Computed values

Measurements on WS2 (P63/mmc) find a smallest direct gap of 1.97 eV (roughly, as the A exciton's energy, at an unstated temperature, by spectroscopic ellipsometry, on exfoliated multilayer flakes). PBE+D3(BJ) gives WS₂ [P6₃/mmc] (-1.5% biaxial strain in the (0001) plane) a theoretical E_g (direct) of 2.056 eV.
DFT-LDA gives RbK₅S₆ [Amm2] a theoretical E_g (direct) of 1.528 eV.
WC gives NbN [I4₁md] a theoretical E_g (direct) of 0.634 eV.
AM05 predicts that Zn₂Be₂STe₃ [Cm] (+3% biaxial strain in the (001) plane, other dimensions held) has a theoretical E_g (direct) of 1.381 eV.
Experiment gives SnO2 (P42/mnm) a band gap of 3.6 eV (bulk). HSE06@PBE gives anatase-type SnO₂ a theoretical E_g (direct) of 3.662 eV.
HSEsol gives In₂AgKSe₄ [I-4] (at 4 GPa) (remark: doubtful: the step to a band edge, which was taken from another method's bands, may not hold here) a theoretical E_g (direct) of 0.637 eV.
GW (G₀W₀@PBE) predicts that GeSi₇ [I-42m] has a theoretical E_g (direct) of 1.185 eV.
HSE06 hybrid DFT gives InAl₃As₄ [P-43m] a theoretical E_g (direct) of 1.948 eV.
r2SCAN+D3(BJ) predicts that AlB₇N₈ [Cm] has a theoretical E_g (direct) of 2.660 eV.
DFT-LDA predicts that ZnK₄CSe [R3m] (-3% biaxial strain in the (0001) plane, other dimensions held) has a theoretical E_g (direct) of 0.442 eV.
r2SCAN meta-GGA gives In₃P₂As [Cm] (Cm order with 44% unlike pairs) a theoretical E_g (direct) of 0.716 eV.
DFT-LDA gives CdNaHBr₂ [Pmmm] (at 5 GPa) a theoretical E_g (direct) of 2.286 eV.